Al4 S2 Se3 [C2/m] by r2SCAN+SOC -> DOS within ~0.2 eV of EF 0.224 states/eV per atom
Ca2 Cu1 F2 O2 [I4/mmm] by hybrid DFT (HSE06) (remark: without LO-TO splitting) -> highest phonon wavenumber at q = 0 (without LO–TO splitting) 674 cm^-1
Ge1 O10 Si3 Sr2 [P-1] by DFT (r2SCAN) (remark: doubtful) -> hole effective mass mh* harmonically averaged over directions 2.441 m_0
Ca1 In1 Mg1 Zn3 [I4/mmm] by PET-OMAD-S (machine-learned potential) -> maximum zone-centre phonon frequency ω_max of the modelled cell 215.3 cm^-1
Cs1 F6 P1 Rb2 [R3] by DFT-PBEsol -> C11 20.00 GPa, C12 21.53 GPa, C13 7.88 GPa, C33 19.18 GPa, C44 4.33 GPa
Ag2 Cu3 Ge1 [R-3m] by DFT-PBEsol -> E_form 0.00 eV/atom
Cd2 Sc1 [P6/mmm] by hybrid DFT (HSE06) (remark: without LO-TO splitting) -> highest phonon wavenumber at q = 0 (without LO–TO splitting) 164 cm^-1
MgZnSSe [Cc] by PET-OMAD-S (machine-learned potential) -> energy relative to the composition-weighted average of Mg2SSe and Zn2SSe in their I-42d forms 9.600 meV atom⁻¹
Ag1 Lu1 Se2 [P2/m] by DFT (r2SCAN) -> mass per unit volume 7.200 g/cm3, ⟨dNN⟩ 2.671 Å, unit-cell edge length a 7.029 Å, lattice parameter b 4.097 Å, c-axis lattice parameter 7.061 Å, conventional unit-cell parameter β 90.89 deg; vs expt.: Ag1 Lu1 Se2 (orthorhombic, AgErSe2 type, P212121): density = 7.64 g/cm³ (X-ray density)
Al3 Ca3 Pt1 Sn2 [P-62m] by PET-OMAD-S (machine-learned potential) -> arithmetic mean of the Voigt and Reuss shear moduli 42.05 GPa, VRH Young's modulus 103.1 GPa, C11 103.3 GPa, C12 29.18 GPa, C13 46.65 GPa, C33 117.8 GPa
Cl3 F1 Rb2 V1 [Immm], +2.4% uniaxial strain along [001], other dimensions held by DFT (r2SCAN) (remark: not the ground state) -> net magnetization 0.43 μB per atom
CsYSeTe [R3m] by DFT-PBEsol -> static dielectric constant 13.4
LaPtC2 [Amm2] by DFT-PBEsol -> lowest ω_opt(Γ) (< 0 if imaginary) 122.9 cm^-1
Al1 O8 Sc1 Ta2 [Cmmm] by DFT-PBEsol (remark: without LO-TO splitting) -> highest phonon wavenumber at q = 0 (without LO–TO splitting) 826 cm^-1
Ca3Mg2Al [P4/mmm] by DFT-PBEsol -> E_form -0.13 eV/atom
Hg3 K1 Na2 P1 Sb1 [R3m] by hybrid DFT (HSE06) -> volume per atom 31.0 Å³ per atom
Mn3ZnS2Te2 [Pm], +3.6% shear strain between [001] and [010] by BLYP+U -> maximum local spin moment 4.556 μ_B
Ce1 Ir1 Pt1 [Imma] by DFT-PBEsol -> E_form -0.85 eV/atom
Pd1 Sn2 [Fm-3m] by DFT-PBEsol -> C44 21.10 GPa, ν_VRH 0.388, longitudinal wave velocity of the polycrystalline aggregate 3.812 km s⁻¹, transverse sound velocity vt of the polycrystalline aggregate 1.632 km s⁻¹, elastic Debye temperature θD 195.2 K; vs expt.: Pd1 Sn2 (tetragonal, I41/acd): Debye temperature = 172.2 K (calorimetric, low-temperature heat capacity)
Cu2 Ni1 W1 [I4/mmm] by DFT (r2SCAN) (remark: without LO-TO splitting) -> highest phonon wavenumber at q = 0 (without LO–TO splitting) 265 cm^-1
Ag2 Cd1 I4 [P-42m] by DFT-PBEsol -> E_form -0.53 eV/atom
Cs1 K1 Mg1 Se2 [I-4m2] by DFT (r2SCAN) -> electron effective mass 0.27 m_0
BaCaCuAl [R3m] by PET-OMat-S (machine-learned potential) -> E_form -0.12 eV/atom
Na8Se3O [Pm-3m] by PET-OMAD-S (machine-learned potential) -> elastic Debye temperature θD 263.3 K